intermetallic Y3RuSn2 [Pnma] / r²SCAN / calculated band gap with spin-orbit coupling 0.00 eV
MgAg3Zn2 [Cmmm] / r²SCAN / electrons per atom (filled shells, Ag 4d) 9.9 / band centre from the Fermi level (filled shells, Ag 4d) -5.43 eV / electrons per atom (filled shells, Zn 3d) 10 / band centre from the Fermi level (filled shells, Zn 3d) -7.78 eV
BaAl(BO3)F2 (BABF) [P-62c] / GW (G0W0@r2SCAN) / calculated band gap 9.93 eV; vs expt.: optical gap = 7.52 eV (UV absorption edge)
C14H16CuN4O5 [P-1] / r2SCAN+rVV10 / field gradient Vzz (Cu) -17.8 ×10²¹ V/m² / field gradient's asymmetry (Cu) 0.05 / quadrupole coupling size (Cu) 94.7 MHz / highest NQR line (Cu) 47.4 MHz
C2SbSc4Zn [P-6m2] / r²SCAN / mean interband ε2 from 800 to 2500 nm 28
scheelite-type yttrium orthovanadate [I4_1/a] / r²SCAN / hole mass (in the ab plane) 2.3 m_e / hole mass (along c) 9.8 m_e
intermetallic Ti4MoBi [C2/m] / r²SCAN / bulk modulus 130 GPa
Ba4O12Ta2TiZn [I4_1/amd] / r²SCAN / hole mass (in the ab plane) 0.53 m_e
calcium platinum silicide (Ca2PtSi3) [P6/mmm] / r²SCAN (remark: metallic, and in good metals electrons carry most of the heat) / bulk over shear modulus 1.49 / longitudinal sound speed 5.65 km/s / transverse sound speed 3.36 km/s / mean sound speed 3.72 km/s / Debye temperature 404 K / minimum lattice thermal conductivity 0.92 W/(m K)
intermetallic Nb5Rh6Cu [Immm] / r²SCAN / states at the Fermi level 0.65 per eV per atom
lanthanum cobalt arsenide (LaCo2As2) [I4/mmm] / r²SCAN / elastic constant (C11) 220 GPa / elastic constant (C12) 52.9 GPa / elastic constant (C13) 81.1 GPa / elastic constant (C33) 97.2 GPa / elastic constant (C44) 75.6 GPa / elastic constant (C66) 67.5 GPa
intermetallic Nb4Pd [Fmmm] / r²SCAN / shear modulus 49.9 GPa / Young's modulus 137 GPa / Poisson ratio 0.38 / density 9.19 g/cm³ / hydrostatic bulk modulus 183 GPa / universal anisotropy index 0.12